Q: What does PET-OMAD-S (machine-learned potential) give for ordered CdS0.4Se0.2Te0.4 [I-4m2, #119] (remark: without LO-TO splitting)?
A: The highest phonon wavenumber at q = 0 (without LO–TO splitting) is 258 cm^-1.

Task: estimate the PBEsol result for Ti3CN2 [P21/m, #11] ((001) plane strained biaxially by -3%).
Answer: N(E) within ~0.4 eV of EF 0.343 states/eV per atom

Q: What does PBE give for MgZn3O4 [Pmc21] (Pmc21 order with 42% unlike pairs)?
A: The mean atomic volume is 12.3 Å3/atom.

Task: estimate the PBEsol result for CaMgSi [Pnma, #62] ((001) plane strained biaxially by -0.75%).
Answer: mean atomic volume 22.1 Å3/atom
In the lab, unstrained CaMgSi (Pnma) shows a volume of 22.93 Å³/atom (296 K, diffraction).

Task: estimate the Tersoff (force field) result for alpha-quartz SiO2 [P3221] (-1% biaxial strain in the (0001) plane).
Answer: strain-induced change in total energy 0.912 meV atom⁻¹ and average in-plane stress (tensile positive) -1.067 GPa

Task: estimate the LAK result for AlB2-type TaB2 [P6/mmm] (remark: without LO-TO splitting).
Answer: highest phonon wavenumber at q = 0 (without LO–TO splitting) 797 cm^-1

Q: What does PBE give for ordered Sn0.125Si0.875 [R3m, #160] ((0001) plane strained biaxially by +2%)?
A: The unit cell dimension a is 4.043 Å, the unit-cell edge length c is 38.73 Å, the theoretical density is 2.865 g/cm^3, the mean nearest-neighbour (NN) spacing is 2.398 Å, the minimum first-shell coordination distance d_min of Si is 2.356 Å and the maximum distance from Si to its first-shell neighbors is 2.621 Å.

Q: What does MACE-MPA-0 (machine-learned potential) give for ordered SrHf0.5Ti0.5O3 [Amm2, #38] (remark: without LO-TO splitting)?
A: The highest phonon wavenumber at q = 0 (without LO–TO splitting) is 778 cm^-1.

Q: What does PBEsol give for LuV [R-3m, #166] (remark: not the ground state)?
A: The theoretical density is 9.459 g/cm^3, the mean nearest-neighbour (NN) spacing is 2.944 Å, the unit cell dimension a is 3.142 Å, the unit-cell edge length c is 13.91 Å and the mean Lu-site bond distance (CN = 12) is 3.043 Å.

Task: estimate the PBE result for L21 AlTaRu2.
Answer: Poisson's ratio (Hill) 0.268, polycrystalline longitudinal sound velocity 6.041 km/s, speed of sound (shear waves, polycrystal) 3.401 km/s and elastic-constant Debye temperature TD 459.2 K

Q: What does RPBE give for rock salt VC (remark: without LO-TO splitting)?
A: The highest phonon wavenumber at q = 0 (without LO–TO splitting) is 525 cm^-1.

Task: estimate the LDA result for CdSnSTe [R3m, #160].
Answer: mean atomic volume 24.6 Å3/atom

Q: What does PET-OMat-S (machine-learned potential) give for Mn3CoSi4 [R3, #146] (-3% uniaxial deformation along [0001])?
A: The mean atomic volume is 11.2 Å3/atom.

Task: estimate the MACE-MPA-0 (machine-learned potential) result for Sn2RuTaO6 [Pmm2, #25] (remark: without LO-TO splitting).
Answer: highest phonon wavenumber at q = 0 (without LO–TO splitting) 586 cm^-1

Q: What does PBE give for tetragonal K2SnCl6 [P4/mnc, #128] (+3% axial strain along [001] at fixed cross-section)?
A: The calculated lowest direct bandgap is 2.786 eV.

Task: estimate the HSEsol result for GaAl2B3N6 [P3m1, #156].
Answer: calculated energy band gap 4.83 eV

Task: estimate the MEAM (force field) result for CaF2-type PtAl2 ((001) plane strained biaxially by -2%) (remark: without LO-TO splitting).
Answer: highest phonon wavenumber at q = 0 (without LO–TO splitting) 363 cm^-1

Q: What does MACE-MPA-0 (machine-learned potential) give for HfGeSi2O8 [P3m1, #156] (remark: without LO-TO splitting)?
A: The highest phonon wavenumber at q = 0 (without LO–TO splitting) is 1139 cm^-1.

Q: What does PBEsol give for chalcopyrite AgInSe2 [I-42d, #122] ((001) plane strained biaxially by -1%)?
A: The minimum optical phonon frequency ω_min at the Γ point (imaginary modes negative) is 25.51 cm^-1.

Task: estimate the LDA result for ordered Sb2Se1.5Te1.5 [Pmn21, #31] (under biaxial strain of +1% in the (010) plane, other dimensions fixed).
Answer: orientationally averaged effective hole mass (harmonic average) 0.677 m_0

Task: estimate the PET-OMat-S (machine-learned potential) result for NaCl-type CaTe.
Answer: G_Hill 23.53 GPa, Young's modulus (Voigt–Reuss–Hill average) 58.67 GPa, elastic constant C11 83.52 GPa, elastic constant C12 16.15 GPa, elastic constant C44 18.45 GPa and Poisson's ratio (Hill) 0.247

Task: estimate the PBEsol result for Ba2ZrSnO6 [P4/mmm].
Answer: mean atomic volume 14.4 Å3/atom

Task: estimate the LDA result for Fe2Co3Ag3 [P4mm, #99] (+0.75% uniaxial deformation along [001]) (remark: doubtful).
Answer: near-EF spin polarization -56.03 %

Q: What does LDA give for AlB2N2P [P3m1] (remark: doubtful: it includes the strain energy of another functional's geometry)?
A: The enthalpy of formation is -0.85 eV atom⁻¹.